DFT (r2SCAN) run on Al7As3Bi4 (R3m, no. 160), in the unit cell of Al7As3Sb4 finished: mean distance to the nearest neighbour = 2.544 Å, mean distance from the Bi site to its 4 nearest neighbours = 2.650 Å
HSE06+D3 run on C4H2N4S4 (C2/c, no. 15), under an applied pressure of 3 GPa finished: lattice constant a = 9.123 Å, lattice constant b = 4.615 Å, lattice constant c = 17.09 Å, density = 2.199 g/cm³, mean distance to the nearest neighbour = 1.357 Å, shortest distance from H to its first shell of neighbours = 1.082 Å; vs experiment: C4H2N4S4 (C2/c): a = 9.706, b = 4.898, c = 18.008 Å (single crystal, 291 K, single-crystal X-ray diffraction, on the paper's own axes)
rev-vdW-DF2 run on Hf2VSe4Te2 (Cm, no. 8) finished: net moment = 0.2 μB/atom
DFT-PBEsol run on ordered InAs0.4Sb0.6 (Immm, no. 71) finished: calculated band gap = 0.0 eV; vs experiment: InAs0.4Sb0.6 (alloy, F-43m): optical gap 0.1 eV (298 K, approximate composition of gap minimum; may be raised by Moss-Burstein shift, optical absorption)